First-principles data

CsRbLi<sub>4</sub>Cl<sub>6</sub> (space group C2/m, monoclinic) (-1% (001) biaxial strain) was studied in PBE, where its reciprocal of the direction-averaged inverse hole effective mass equals 1.248 mₑ, its ΔE vs. the undeformed cell equals 0.883 meV per atom and its average in-plane stress (σ<sub>xx</sub> + σ<sub>yy</sub>)/2 (tensile > 0) equals -0.488 GPa.
Within PW91, Ga<sub>2</sub>AlN<sub>3</sub> (space group P3m1, trigonal) (uniaxially strained by +3% along [11-20], zero transverse strain) is found to have a calculated minimum direct band gap of 1.943 eV. Experiment gives Ga2AlN3 (alloy, P63mc) a band gap of 4.09 eV (film, photoluminescence peak).
2H-SnS2 (space group P-3m1) (+2% uniaxial strain along [1-100], other dimensions held) was studied in GW (G0W0@PBE), where its calculated bandgap energy equals 1.9 eV. Experiment gives unstrained SnS2 (P-3m1) a band gap of 2.28 eV (single crystal, 300 K, indirect, XPS and IPES).
CsCl-type YZn (+2% (111) biaxial strain) was studied in r²SCAN (remark: without LO-TO splitting), where its highest-frequency Γ mode without LO–TO splitting equals 152 cm-1.
Within HSE06@PBE, BaSrF2Cl2 (space group Imma) (+0.75% uniaxial strain along [001]) is found to have a calculated minimum direct band gap of 7.092 eV.
Within PBEsol, W2MoO9 (space group Cmmm) (+1% uniaxial strain along [010]) (remark: doubtful: the gap is so narrow that the bands may be inverted) is found to have a reciprocal of the direction-averaged inverse hole effective mass of 1.856 mₑ.
Within GW (G0W0@LDA), tetragonal perovskite PbTiO<sub>3</sub> (-1% (001) biaxial strain) is found to have a calculated minimum direct band gap of 4.279 eV.
Within LDA, NbW<sub>3</sub>Se<sub>8</sub> (space group Imm2, orthorhombic) ((010) in-plane biaxial strain of +2%, no out-of-plane cell relaxation) (remark: doubtful) is found to have an electronic density of states near the Fermi level (within about 0.4 eV) of 0.258 states/eV per atom.
GaB<sub>2</sub>N<sub>2</sub>P (space group P3m1, trigonal) (P = 8 GPa) was studied in PBE, where its calculated bandgap energy equals 0.6 eV.
Within rev-vdW-DF2, GaAl<sub>2</sub>As<sub>3</sub> (space group Imm2, orthorhombic) ((001) in-plane biaxial strain of +3%, no out-of-plane cell relaxation) is found to have a reciprocal of the direction-averaged inverse hole effective mass of 0.139 mₑ.
Within PBEsol, LiTaF<sub>3</sub> (space group P6<sub>3</sub>/mmc, hexagonal) (uniaxial [1-100] strain of -2.4%) is found to have a mean transverse normal strain of 1.058 %.
Within LDA, α-Si<sub>3</sub>N<sub>4</sub> is found to have a reciprocal of the direction-averaged inverse hole effective mass of 1.393 mₑ.
SnPbS<sub>2</sub> (space group P4mm, tetragonal) was studied in vdW-DF-cx, where its cell volume per atom equals 25 Å³/atom.
In3AlN3P (space group Pm) was studied in PET-OMat-S (machine-learned potential), where its E<sub>form</sub> equals -0.1 eV atom⁻¹.
CaTiO<sub>2</sub>S (space group P4/mmm, tetragonal) was studied in PBE, where its E<sub>form</sub> equals -2.5 eV atom⁻¹.
Within PBEsol, SnGe<sub>4</sub>SeTe<sub>4</sub> (space group Cm, monoclinic) is found to have a cell volume per atom of 26 Å³/atom.
HfSnS<sub>4</sub> (space group Cmmm, orthorhombic) (P = 1 GPa) was studied in PBEsol, where its cell volume per atom equals 22 Å³/atom.
CsSnBr<sub>3</sub> (space group Pm-3m, cubic) (constrained to the CsSnI<sub>3</sub> lattice) was studied in PET-OMat-S (machine-learned potential), where its Voigt–Reuss–Hill shear modulus equals 5.07 GPa, its polycrystalline Young's modulus (Hill) equals 12.15 GPa, its C11 equals 15.44 GPa, its C12 equals 2.34 GPa, its C44 equals 4.27 GPa and its isotropic Poisson ratio (VRH) equals 0.198.
Ba2ZrTe4 (space group I4/mmm) (-2.4% biaxial strain in the (001) plane) was studied in r²SCAN, where its calculated bandgap energy equals 0.0 eV.
HfTiO<sub>2</sub>S<sub>2</sub> (space group Cmmm, orthorhombic) (P = 4 GPa) was studied in PBEsol, where its longest O–X distance (X = first-shell neighbor) equals 2.094 Å and its relative volume change equals -2.524 %.
Within r2SCAN+D4, InBi (space group Pmmn, orthorhombic) is found to have a total density of states (TDOS) at E<sub>F</sub> of 0.409 states/eV per atom.
Within HSE06, SnSi2O6 (space group C222) is found to have a calculated bandgap energy of 5.1 eV.
Within GFN1-xTB (tight binding), ordered InP<sub>0.5</sub>As<sub>0.5</sub> (space group Cm, monoclinic) (+1.6% (001) biaxial strain) is found to have a ΔE vs. the undeformed cell of 4.178 meV per atom and an average in-plane stress (σ<sub>xx</sub> + σ<sub>yy</sub>)/2 (tensile > 0) of 1.535 GPa.
CaMgAsBr (space group Pmm2, orthorhombic) (constrained to the CaMgAsI lattice) was studied in HSE06, where its calculated minimum direct band gap equals 1.899 eV.
CaSrTi<sub>2</sub>O<sub>6</sub> (space group P4mm, tetragonal) ((001) in-plane biaxial strain of +3%, no out-of-plane cell relaxation) was studied in MACE-MPA-0 (machine-learned potential), where its ΔE vs. the undeformed cell equals 24.80 meV per atom and its average in-plane stress (σ<sub>xx</sub> + σ<sub>yy</sub>)/2 (tensile > 0) equals 10.00 GPa.
Within HSEsol, W2O3Se3 (space group Cmm2) (at 2 GPa) is found to have a calculated bandgap energy of 0.0 eV.
Within r²SCAN, Y<sub>2</sub>HfGeO<sub>7</sub> (space group Cm, monoclinic) (P = 7.5 GPa) is found to have an electron band mass of 0.61 mₑ.
Li<sub>3</sub>Au (space group Fm-3m, cubic) was studied in LDA, where its electronic density of states near the Fermi level (within about 0.2 eV) equals 0.326 states/eV per atom and its mean Fermi velocity ⟨v<sub>F</sub>⟩ equals 7.234 10⁵ m/s.
Within rSCAN, CuZr (space group Pm-3m) is found to have a cell volume per atom of 17 Å³/atom.
Within PBE, Pb<sub>4</sub>S<sub>2</sub>SeTe (space group I-4m2, tetragonal) (remark: doubtful: the gap is so narrow that the bands may be inverted) is found to have a reciprocal of the direction-averaged inverse hole effective mass of 0.126 mₑ.
TiWO<sub>5</sub> (space group Amm2, orthorhombic) (-1.5% (100) biaxial strain) was studied in PET-OMat-S (machine-learned potential), where its cell volume per atom equals 13 Å³/atom.
ordered Sn0.5Ge0.5ScSbS4 (space group C222) (+3% equibiaxial strain in (001)) was studied in PET-OMat-S (machine-learned potential), where its ΔE vs. the undeformed cell equals 10.92 meV per atom and its average in-plane stress (σ<sub>xx</sub> + σ<sub>yy</sub>)/2 (tensile > 0) equals 2.425 GPa.